Computed values

## monoclinic La2ZrO5 (No. 12)
DFT (r2SCAN) results
ΔE_f: -3.74 eV atom⁻¹

## monoclinic NiCr2ZrO6 (No. 7)
r2SCAN+U results
ΔE_f: -2.54 eV atom⁻¹

## MgHgSeS (R3m)
r2SCAN+rVV10 results
ΔE_f: -0.88 eV atom⁻¹

## zinc-blende GaN (No. 216)
DFT (r2SCAN) results
ΔE_f: -0.65 eV atom⁻¹
experimental value: GaN (P63mc): formation enthalpy -37.7 kcal/mol (standard heat of formation extracted from N2 equilibrium pressure curve, equilibrium N2 pressure)

## hexagonal BaLaO2 (No. 194)
DFT (r2SCAN) results
ΔE_f: -2.91 eV atom⁻¹

## hexagonal Y3SiN4F (No. 186)
DFT (r2SCAN) results
ΔE_f: -2.12 eV atom⁻¹

## rhombohedral CaZnSnN2 (No. 160)
DFT (r2SCAN) results
ΔE_f: -0.47 eV atom⁻¹

## tetragonal KCuS (No. 139)
r2SCAN+rVV10 results
ΔE_f: -0.80 eV atom⁻¹

## C2N2S (Pbca)
HSE06+D3 results
ΔE_f: 0.70 eV atom⁻¹

## orthorhombic BaNi2TiO6 (No. 40)
r2SCAN+U results
ΔE_f: -2.13 eV atom⁻¹

## YScZrO5 (P1)
DFT (r2SCAN) results
ΔE_f: -3.82 eV atom⁻¹

## orthorhombic CuRuO4 (No. 65)
r2SCAN+U results
ΔE_f: -0.90 eV atom⁻¹

## In2SnO5 (P63/mmc)
r2SCAN+rVV10 results
ΔE_f: -1.67 eV atom⁻¹

## monoclinic Ba5C2F2 (No. 11)
DFT (r2SCAN) results
ΔE_f: -1.41 eV atom⁻¹

## monoclinic CuNbCO5 (No. 12)
r2SCAN+rVV10 results
ΔE_f: -1.78 eV atom⁻¹

## monoclinic ZnSn2SiO5 (No. 4)
r2SCAN+rVV10 results
ΔE_f: -1.99 eV atom⁻¹

## rhombohedral YbNi3 (No. 166)
DFT (r2SCAN) results
ΔE_f: -0.28 eV atom⁻¹
experimental value: formation enthalpy -104 kJ/mol

## FrNdZnPo3 (Cmcm)
r2SCAN+rVV10 results
ΔE_f: -1.05 eV atom⁻¹

## cubic Au2AgPb (No. 225)
r2SCAN+rVV10 results
ΔE_f: 0.01 eV atom⁻¹

## hexagonal LiAt (No. 186)
r2SCAN+rVV10 results
ΔE_f: -1.14 eV atom⁻¹

## orthorhombic InCrO3 (No. 62)
r2SCAN+U results
ΔE_f: -2.12 eV atom⁻¹

## orthorhombic SrAu4S3 (No. 62)
DFT (r2SCAN) results
ΔE_f: -0.66 eV atom⁻¹

## hexagonal MnIr (No. 194)
DFT (r2SCAN) results
ΔE_f: -0.37 eV atom⁻¹

## orthorhombic Bi2O3 (No. 62)
DFT (r2SCAN) results
ΔE_f: -1.24 eV atom⁻¹
experimental value: Bi2O3 (P21/c): formation enthalpy -138 kcal/mol (298 K)

## Co2IBr3 (C2)
r2SCAN+U results
ΔE_f: -0.59 eV atom⁻¹

## rhombohedral Ni2O3 (No. 148)
r2SCAN+U results
ΔE_f: -0.96 eV atom⁻¹
experimental value: Ni2O3 (phase not stated): formation enthalpy -489.5 kJ/mol, or -1.015 eV/atom

## orthorhombic AuCrSnTe5 (No. 65)
r2SCAN+rVV10 results
ΔE_f: -0.09 eV atom⁻¹

## tetragonal Ca4SiO2 (No. 99)
DFT (r2SCAN) results
ΔE_f: -2.05 eV atom⁻¹

## triclinic Li2Ca2NdYF12 (No. 1)
r2SCAN0 results
ΔE_f: -4.19 eV atom⁻¹

## Cu3GeO5 (P-1)
DFT (r2SCAN) results
ΔE_f: -1.07 eV atom⁻¹

## hexagonal Hf2V3Ga (No. 194)
DFT (r2SCAN) results
ΔE_f: -0.22 eV atom⁻¹

## Zr(HPO4)F2 (C2/m)
r2SCAN+rVV10 results
ΔE_f: -2.90 eV atom⁻¹